Calculations on orthorhombic Si6VW2 (No. 69) with DFT-r2SCAN yield a V/N of 13 A^3/atom.
With PET-OMAD-S (machine-learned potential), we obtain for tetragonal Au4Ti (No. 87) (remark: without LO-TO splitting) a highest Γ-point phonon frequency of 200 cm-1.
With r2SCAN+D3(BJ), we obtain for monoclinic MoReS6Ti (No. 8) a shortest bond length from Ti to its first coordination sphere of 2.387 Å and a maximum distance from Ti to its first-shell neighbors of 2.448 Å.
With SevenNet-l3i5 (machine-learned potential), we obtain for rhombohedral BaO3Sb (No. 148) an elastic stiffness constant C11 of 150.2 GPa, an elastic stiffness constant C12 of 126.7 GPa, an elastic stiffness constant C13 of 80.28 GPa, an elastic stiffness constant C33 of 179.1 GPa and an elastic stiffness constant C44 of 36.75 GPa.
With DFT-PBEsol, we obtain for orthorhombic AgAlTe2 (No. 31) (+0.8% biaxial strain parallel to (100)) (remark: without LO-TO splitting) a highest Γ-point phonon frequency of 347 cm-1.
Calculations on orthorhombic Co2CuMn2Zr (No. 44) with DFT-r2SCAN (remark: not the ground state; doubtful: it relaxed to a cell whose proportions differ from the given one's by over 8%) yield a N(E) within ~0.4 eV of EF of 0.675 states/eV per atom, a spin polarization near the Fermi level of -44.76 %, a largest normal-mode wavenumber at the simulation cell's Brillouin-zone center of 368.1 cm-1, a maximum spin magnetic moment on a single atom of 3.288 Bohr magnetons and an excess enthalpy over a mechanical mixture of F-43m ZrCo4Cu and F-43m ZrMn4Cu of -196.7 meV per atom.
Calculations on HfPdSi (Pnma) with DFT-PBEsol yield a V/N of 16 A^3/atom. As measured, it has a volume of 16.05 Å³/atom (diffraction).
With HISS+SOC, we obtain for chalcopyrite AuInTe2 (remark: doubtful: so small a gap may close between the k-points) a computed band gap of 0.1 eV.
With DD-r2SCANH, we obtain for rhombohedral PS3Sn (No. 148) (-1% [11-20] uniaxial strain) a computed band gap of 2.3 eV.
Calculations on orthorhombic In2La3 (No. 71) (-3.6% biaxial strain parallel to (010)) with DFT-HSE06 (remark: without LO-TO splitting) yield a highest Γ-point phonon frequency of 153 cm-1.
Calculations on tetragonal MgS2Zn (No. 122) (pressurized to 3 GPa) with DD-r2SCANH yield a computed band gap of 5.0 eV.
With DFT-r2SCAN, we obtain for hexagonal GeSi (No. 186) (remark: without LO-TO splitting) a highest Γ-point phonon frequency of 415 cm-1. In experiments on Si0.5Ge0.5 (diamond-type random alloy, Fd-3m), the highest zone-centre phonon is 490 cm⁻¹ (film, 300 K, Raman scattering).